DFT results

When unstrained CuTi (P4/nmm) is measured, the volume is 14.22 Å³/atom (diffraction). gamma-CuTi (-1.2% biaxial strain in the (100) plane) was studied in EAM (force field), where its volume equals 14.8 Å³ per atom.
Within DFT-PBEsol, Sn2TiZrC4 (space group P3m1) is found to have a volume of 15.3 Å³ per atom.
Measurements on AlN (P63mc) find a volume of 10.43 Å³/atom (diffraction). rock-salt AlN was studied in WC, where its volume equals 8.3 Å³ per atom.
Experiment gives Nb2CuO6 (Pbcn) a volume of 11.26 Å³/atom (diffraction). Nb2CuO6 (space group P-1) was studied in DFT (r2SCAN) (remark: not the ground state), where its volume equals 12.4 Å³ per atom.
Within DFT-PBEsol, AuNi (space group Pm-3m) is found to have a volume of 13.6 Å³ per atom.
In2MgSe2S2 (space group P1) was studied in DFT (LDA), where its volume equals 25.6 Å³ per atom.
BeGePAs (space group I2_12_12_1) was studied in PET-OMAD-S (machine-learned potential), where its volume equals 18.4 Å³ per atom.
NS2 (space group Im-3) was studied in PET-OMat-S+D3(BJ) (machine-learned potential), where its volume equals 20.1 Å³ per atom.
InKSi (space group P-6m2) was studied in PET-MAD-S 1.6 (machine-learned potential), where its volume equals 30.9 Å³ per atom.
RhPt2Sn (space group P4/mmm) (+1.2% uniaxial strain along [110]) was studied in DFT (r2SCAN), where its volume equals 15.9 Å³ per atom.
Within r2SCAN+SOC, Zn2AgRu (space group Fm-3m) is found to have a volume of 14.1 Å³ per atom.
Zn2Pt2Rh2VNb (space group C222) was studied in DFT (r2SCAN), where its volume equals 14.4 Å³ per atom.
Within HSE06+D3(BJ), CdTlF6 (space group P-1) is found to have a volume of 17.1 Å³ per atom.
LaSeF (space group Cmcm) was studied in DFT-PBEsol, where its volume equals 26.0 Å³ per atom.
Experiment gives SiO2 (C2221) at ambient pressure a volume of 15.08 Å³/atom (diffraction). SiO2 (space group C222_1) (at 2 GPa) was studied in DFT (LDA), where its volume equals 13.3 Å³ per atom.
Experimentally, La2S3 (Pnma) has a volume of 25.78 Å³/atom (diffraction). La2S3 (space group R-3) was studied in DFT (r2SCAN), where its volume equals 31.6 Å³ per atom.
Within DFT (r2SCAN), GaLiNa2I4 (space group I4/mmm) is found to have a volume of 32.9 Å³ per atom.
PtPdAgSb (space group F-43m) was studied in HISS+SOC, where its volume equals 17.0 Å³ per atom.
CrMoV2 (space group F-43m) (-1.5% biaxial strain in the (001) plane) was studied in DFT (LDA), where its volume equals 12.5 Å³ per atom.
In the lab, SnAg3 (Pmmn) shows a volume of 18.49 Å³/atom (diffraction). Within CHGNet 0.3.0 (machine-learned potential), SnAg3 (space group I4/mmm) is found to have a volume of 19.5 Å³ per atom.
Within r2SCAN+SOC, AcSBr (space group P4/nmm) (-1.2% uniaxial strain along [001]) is found to have a volume of 31.9 Å³ per atom.
SnGa3Ba2 (space group Pmm2) was studied in PBEsol+D3(BJ), where its volume equals 28.0 Å³ per atom.
YHSe2 (space group Pmn2_1) was studied in DFT (LDA), where its volume equals 22.2 Å³ per atom.
Within EAM (force field), CoCu2 (space group P-3m1) is found to have a volume of 11.6 Å³ per atom.